Computed values

- Sr2Zr2O3Se3 (Pmmm), on the lattice of Sr2Zr2O3S3: PBE calculated band gap 0.34 eV
- WZrN (No. 8): SCAN calculated band gap 0.00 eV
- GaIn3NSb3 (No. 38): PET-MAD-S 1.6 (machine-learned potential) elastic Debye temperature 213.8 K
- Ti3VO8 (Cm): PBEsol formation energy -2.96 eV per atom
- Ti2ScKO6 (No. 123): HSE06 calculated band gap 2.84 eV
- Co (Fm-3m): LDA elastic constant C12 232.2 GPa, elastic constant C44 188.8 GPa, largest spin moment on one atom 1.488 μB; vs measured: C12 160 GPa (298 K), C44 92 GPa (298 K); Co (cubic close-packed (fcc), nanocrystalline, Fm-3m): ordered moment 1.8 μB (film, 21.6 nm, for Co, 300 K, SQUID magnetometry)
- SbVSe4, 2D form: PBEsol (remark: not the ground state) magnetic moment 0.14 μB per atom
- ordered In0.5Al1.5O3 (No. 146), +0.75% biaxial strain in the (10-10) plane: PBEsol (remark: doubtful) hole mass (harmonic mean over directions) 2.228 m_e
- MgCu3O4 (P-43m), at 12 GPa: MS2 density of states within about 0.2 eV of the Fermi level 0.513 states/eV per atom, spin polarisation near the Fermi level -85.32 %, largest spin moment on one atom 0.647 μB
- ordered Sn1.5Ge0.5C (No. 186): PBEsol volume 19.5 Å³ per atom
- SrBa2O3 (No. 164): rigid-ion Morse (force field) bulk modulus 63 GPa
- VSrSb2 (No. 139), -0.5% biaxial strain in the (110) plane: MACE-MPA-0 (machine-learned potential) volume 27.6 Å³ per atom
- CdBr2, 2D form, on the lattice of CdCl2: LDA electron affinity 3.85 eV
- CsCl-type GaNi: MACE-MPA-0 (machine-learned potential) shear modulus (Hill average) 35.33 GPa, Young's modulus (Hill average) 98.48 GPa, elastic constant C11 168.4 GPa, elastic constant C12 147.4 GPa, elastic constant C44 74.63 GPa, Poisson's ratio (Hill average) 0.394
- CdCs2S2O6 (No. 166): revPBE (remark: doubtful: it relaxed to a cell whose proportions differ from the given one's by over 8%) volume 21.4 Å³ per atom
- ordered SnS1.5Se0.5 (No. 156): PBE+D3(BJ) volume 23.4 Å³ per atom